perovskite-type YRh3B [Pm-3m, #221] by PET-OMat-S (machine-learned potential) => longitudinal acoustic velocity (polycrystalline average) 5.766 km s⁻¹, polycrystalline transverse sound velocity 3.194 km s⁻¹, Debye characteristic temperature from elastic data 431.5 K
M'-lutetium tantalate [P2/c, #13], [010] axis strained uniaxially by +0.5% by r2SCAN => orientationally averaged effective hole mass (harmonic average) 2.097 m_e, energy relative to the unstrained structure 0.039 meV per atom, axial stress under uniaxial loading (tensile positive) 0.589 GPa
V2WTi2C5 [R-3m, #166] by MACE-MPA-0 (machine-learned potential) => formation energy from the elements -0.56 eV atom⁻¹
Co3Pd4Ni3 [Cm, #8], [100] axis strained uniaxially by -2.4% by PBEsol => largest Ni–ligand distance in the first coordination shell 2.831 Å, mean transverse normal strain 1.066 %
zinc-blende InAs [F-43m], +1.5% uniaxial strain along [111] by PBE (remark: without LO-TO splitting) => highest-frequency Γ mode without LO–TO splitting 199 cm⁻¹ [expt.: unstrained InAs (F-43m): highest zone-centre phonon = 215 cm⁻¹ (polycrystal, far-infrared reflectivity)]
BaNbMnP2 [I-4m2] by SevenNet-0 (machine-learned potential) => average volume per atom 20.6 Å³/atom
ordered Al0.5Ga0.5As [Pmn21, #31] by LDA => density 4.580 g/cm³, avg. NN distance r_NN 2.436 Å
NaBaFeO3 [Cmce, #64] by PBE+U => maximum atom-resolved spin moment 4.110 Bohr magnetons
Cu2NbN2Br [P-6m2], +4.5% biaxial strain in the (10-10) plane by PBE => density of states N(E) averaged over approximately E_F ± 0.2 eV 0.745 states/eV per atom
In2GeHfO7 [Cm] by MACE-MPA-0 (machine-learned potential) => polycrystalline shear modulus in the Voigt-Reuss-Hill approximation 40.01 GPa, isotropic Young's modulus in the Voigt–Reuss–Hill (VRH) scheme 107.2 GPa, Poisson's ratio ν_H in the Hill approximation 0.339, longitudinal acoustic velocity (polycrystalline average) 5.183 km s⁻¹, polycrystalline transverse sound velocity 2.557 km s⁻¹, Debye characteristic temperature from elastic data 349.5 K
ordered Al0.5In0.5Sb [P-4m2, #115] by PET-OMAD-S (machine-learned potential) => average volume per atom 31.7 Å³/atom
Mg3Zn4O7 [Cm, #8], Cm configuration, 48% heteroatomic pairs by rigid-ion Morse (force field) => average volume per atom 11.9 Å³/atom